Computed values

Q: What does DFT-PBE give for L12 La3In in Pm-3m?
A: The volume is 32.7 Å³ per atom.
Experiment gives La3In (Pm-3m) a volume of 32.88 Å³/atom (diffraction).

Q: What does PET-OMAD-S (machine-learned potential) give for InGaP2 in P3m1?
A: The volume is 22.8 Å³ per atom.